DFT results

Within MACE-MPA-0 (machine-learned potential), Ca3MgHg4As4 (P1) is found to have a volume of 25.9 Å³ per atom.

BaRh2Si2 (P2_1/c) was studied in DFT (r2SCAN), where its volume equals 20.4 Å³ per atom.

Ag2HfP2 (C2/m) was studied in DFT (r2SCAN), where its volume equals 18.4 Å³ per atom.

Within DFT (LDA), NiRhF6 (R-3) (remark: doubtful) is found to have a volume of 10.4 Å³ per atom.

Within DFT (r2SCAN), MgVO3 (Cmcm) is found to have a volume of 13.9 Å³ per atom. In experiments on MgVO3 (Cmmm), the volume is 13.88 Å³/atom (diffraction).

FePdP (P4/nmm) was studied in DFT-PBEsol, where its volume equals 12.3 Å³ per atom.

Within DFT (r2SCAN), Ba3SiGe2O9 (R-3m) is found to have a volume of 12.8 Å³ per atom.

Within DFT-PBEsol, Ni2Cu3Al5 (Cm) is found to have a volume of 13.1 Å³ per atom.

Within DFT (r2SCAN), ZrNb2Pt (Ama2) is found to have a volume of 18.1 Å³ per atom.

Fe2CoNi4 (I4/mmm) was studied in DFT-PBEsol, where its volume equals 10.6 Å³ per atom.

Mn3FeCoGe3 (P6_322) was studied in MACE-MPA-0 (machine-learned potential), where its volume equals 13.0 Å³ per atom.

Within DFT-PBEsol, Cs4STe (R-3m) (remark: doubtful: it relaxed to a cell whose proportions differ from the given one's by over 8%) is found to have a volume of 49.7 Å³ per atom.